Simulation summary

At the r2SCAN level, ZnPt3O7 (space group R-3) shows a volume of 12.0 Å³/atom.
At the r2SCAN+rVV10 level, InTe (space group #194) shows a volume of 36.1 Å³/atom. In experiments on InTe (Fm-3m), the volume is 29.22 Å³/atom (diffraction).
At the PBEsol level, RuCu2Al4 (space group #166) shows a volume of 14.1 Å³/atom.
According to r2SCAN, Mg3AlB6O (space group #160) has a volume of 9.2 Å³/atom.